Computed values

C12H10Cl2HgN2O4 (P-1); r²SCAN+D3(BJ); volume 11.0 Å³/atom [expt.: volume 11.63 Å³/atom (298 K, diffraction)]